DFT results

| Formula | Space group | System | Functional | Theoretical minimum direct band gap [eV] | lab value |
|---|---|---|---|---|---|
| ZnGaAlSe3Te | P1, triclinic | - | evGW@r2SCAN | 3.186 | - |
| A-type Y2O3 | P-3m1, trigonal | - | LDA | 4.678 | Y2O3 (bixbyite, Ia-3): band gap = 5.5 eV |
| InCl | Cmcm, orthorhombic | - | LDA | 0.778 | - |
| Ga3AlPAs3 | Amm2, orthorhombic | +1.5% biaxial strain in the (001) plane, other dimensions held | r2SCAN | 1.163 | - |